Crystal, Space group, System, Method, Remark, Result, experimental value
Sr2TiCrO6, P4/mmm, "-2.25% biaxial strain in the (001) plane, other dimensions held", DFT (PBE), -, density of states within about 0.2 eV of the Fermi energy 0.286 states/eV per atom; near-EF spin polarization 97.31 %; largest on-site spin moment 1.820 μB; ΔE vs. the undeformed cell 17.03 meV per atom; mean biaxial stress (tension positive) -10.61 GPa, -
AuZn3, No. 221, -, DFT (PBEsol), without LO-TO splitting, highest phonon wavenumber at q = 0 (without LO–TO splitting) 179 cm⁻¹, -
cubic barium metatitanate, No. 221, -, PW91, -, formation energy from the elements -3.20 eV per atom, BaTiO3 (P4mm): formation enthalpy = -1659.8 kJ/mol (298 K)
SnGe2Si5, P3m1, at 2 GPa, GFN1-xTB (tight binding), -, density of states within about 0.2 eV of the Fermi energy 0.112 states/eV per atom, -
CaB3C3, No. 160, -, DFT (PBEsol), -, density of states within about 0.2 eV of the Fermi energy 0.348 states/eV per atom; VRH shear modulus G 26.53 GPa; Young's modulus E in the Hill approximation 74.93 GPa; stiffness matrix element C11 182.8 GPa; stiffness matrix element C12 114.7 GPa; stiffness matrix element C13 180.8 GPa, -
MgCdSnGeO6, No. 146, -2% [1-100] uniaxial strain, DFT (PBEsol), -, hole effective mass mh* harmonically averaged over directions 1.885 m0; ΔE vs. the undeformed cell 3.404 meV per atom; uniaxial stress σ (positive in tension) -4.938 GPa, -
B4N3P, No. 8, "(001) biaxial strain, ε = -1.5%", DFT (PBEsol), -, hole effective mass mh* harmonically averaged over directions 0.319 m0; ΔE vs. the undeformed cell 7.204 meV per atom; mean biaxial stress (tension positive) -10.69 GPa, -
MgZn3O4, No. 25, "(001) biaxial strain, ε = -3%", PET-OMat-S (machine-learned potential), -, lowest optical-branch frequency at the BZ center (negative for an imaginary mode) 87.53 cm⁻¹, -
MgZnO2, P3m1, "+1.5% biaxial strain in the (0001) plane, other dimensions held", optB88-vdW, without LO-TO splitting, highest phonon wavenumber at q = 0 (without LO–TO splitting) 504 cm⁻¹, -
TiTaMo6, P4/mmm, +1% uniaxial strain along [100], DFT (PBE), -, volume per atom 16.1 Å³/atom, -
Pb2TiSnO6, No. 25, -, MACE-MPA-0 (machine-learned potential), -, lowest optical-branch frequency at the BZ center (negative for an imaginary mode) -40.80 cm⁻¹, -
Cs3BrI2, P4/mmm, +1.5% biaxial strain in the (001) plane, DFT (PBEsol), -, hole effective mass mh* harmonically averaged over directions 1.085 m0; ΔE vs. the undeformed cell 1.694 meV per atom; mean biaxial stress (tension positive) 0.430 GPa, -
ScCu2InO4, No. 12, "(010) biaxial strain, ε = -4.5%", DFT (PBEsol), -, cell length a 11.11 Å; unit-cell parameter b 3.407 Å; c lattice constant 5.397 Å; density 5.782 g/cm³; mean nearest-neighbor separation 1.855 Å; minimum first-shell distance around In 2.110 Å, -
manganous iodide, No. 12, +3.6% [010] uniaxial strain, rev-vdW-DF2, -, net magnetization 0.00 μB/atom, -
Ho3Fe6Al2, No. 229, -, DFT (PBE), -, cell length a 8.972 Å, -
CrTaS2Se2, P3m1, +1.5% biaxial strain in the (0001) plane, DFT-LDA, -, density of states within about 0.2 eV of the Fermi energy 0.576 states/eV per atom; ΔE vs. the undeformed cell 6.175 meV per atom; mean biaxial stress (tension positive) 3.530 GPa, -
Zr2TiGeO8, Cm, "+3% biaxial strain in the (100) plane, other dimensions held", DFT (PBEsol), -, me* 1.37 m0, -
Li4Rh2HgSi, No. 160, -, PET-OMAD-S (machine-learned potential), -, lowest optical-branch frequency at the BZ center (negative for an imaginary mode) 64.24 cm⁻¹, -
Au3Cu3Sn5Sb, No. 156, -, DFT-LDA, -, density of states within about 0.4 eV of the Fermi energy 0.367 states/eV per atom, -
Cr2As, No. 129, "(001) biaxial strain, ε = -2%", r2SCAN meta-GGA, doubtful, density of states within about 0.4 eV of the Fermi energy 0.710 states/eV per atom; largest on-site spin moment 2.128 μB, "unstrained Cr2As (P4/nmm): ordered moment = 0.4 μB (for Cr, neutron diffraction)"
Mn6AlGaC2, No. 225, FM, DFT (PBE), -, volume per atom 11.1 Å³/atom, -
Ti3Se2O4, No. 5, "(001) biaxial strain, ε = +3%", PET-OMat-S (machine-learned potential), -, volume per atom 26.1 Å³/atom, -
rock-salt scandium(III) nitride, -, -, DFT (PBEsol), -, volume per atom 11.1 Å³/atom, volume = 11.39 Å³/atom (diffraction)
HfSi, Pnma, on the lattice of TiSi, WC, -, calculated energy band gap 0.00 eV, -